Calculated properties

orthorhombic Rb<sub>2</sub>LiBi (Cmcm), +2% biaxial strain in the (001) plane / DSH / calculated band gap 1.13 eV
monoclinic BaAgBiSe<sub>3</sub> (P2<sub>1</sub>/m) / LDA / calculated band gap 0.67 eV
triclinic ordered AgAl<sub>0.5</sub>In<sub>0.5</sub>Se<sub>0.5</sub>S<sub>1.5</sub> (P1) / TPSSh / calculated band gap 1.84 eV
monoclinic ordered AgGaS<sub>1.5</sub>Se<sub>0.5</sub> (C2) / GAM / calculated band gap 1.22 eV
tetragonal Hf<sub>2</sub>Ge (I4/mcm), -3% biaxial strain in the (001) plane / HISS / calculated band gap 0.00 eV; vs experiment: unstrained Hf2Ge (I4/mcm): band gap = 0 eV (metallic, no gap)
SrTaP2O8 (C2/m), -1% biaxial strain in the (001) plane / HSE06 / calculated band gap 0.00 eV
cubic ZrAuPdAl (F-43m) / LDA / calculated band gap 0.00 eV
Os2AlInO8 (P-1) / rev-vdW-DF2 / calculated band gap 0.00 eV